First-principles data

crystal, space group, experimental value, method, result
DyMnO3, Pnma, volume 11.38 Å³/atom (diffraction), DFT-r2SCAN, volume 11 Å³/atom
LiCo2O4, I41/amd, -, DFT-HSE06, net magnetic moment 0.1 μB/atom
Cs2BaI4, Cc, Cs2BaI4 (phase not stated): density 4.5 g/cm³ (Eu-doped), r²SCAN+rVV10, density 4.62 g/cm³; energy above competing phases 12 meV/atom; cohesive energy 3.29 eV/atom
Li2MnAlN4, Pc, -, DFT-r2SCAN, volume 11 Å³/atom